Simulation summary

formula	space group	functional	cell volume per atom [Å³/atom]	experiment
Li-Zr-Pt compound LiZrPt2	P63/mmc	r²SCAN	17	-
BaGeN2	Cmce	r²SCAN	17	-
rubidium barium aluminum fluoride RbBaAlF6	F-43m	r²SCAN	15	-
yttrium copper silicide YCuSi	P-6m2	r²SCAN	19	YCuSi (P63/mmc): volume 18.49 Å³/atom (diffraction)